DFT results

ZnBaOTe in P6_3mc, no. 186 was studied in TASK, where its calculated bandgap equals 3.4 eV. Zn3Al2SeS5 in R3 was studied in r2SCAN+rVV10, where its calculated bandgap equals 2.9 eV. Within r2SCAN, ScS in P6_3/mmc, no. 194 is found to have a calculated bandgap of 0.0 eV. In the lab, ScS (Fm-3m) shows a band gap of 0 eV (a metal, no gap). AgSbCl4 in P2/c was studied in HSE06, where its calculated bandgap equals 3.8 eV. Within r2SCAN, rock-salt LaO in Fm-3m is found to have a calculated bandgap of 0.0 eV. Measurements on LaO (Fm-3m) find a band gap of 0 eV (NaCl type, metallic, no gap). Within r2SCAN+U, Fe3K4F12 in R-3m, no. 166 is found to have a calculated bandgap of 1.5 eV. Within r2SCAN, K2AsS3 in C2/m, no. 12 is found to have a calculated bandgap of 2.3 eV. Within DD-r2SCANH, AlSiCN in Pmc2_1, no. 26 is found to have a calculated bandgap of 4.4 eV.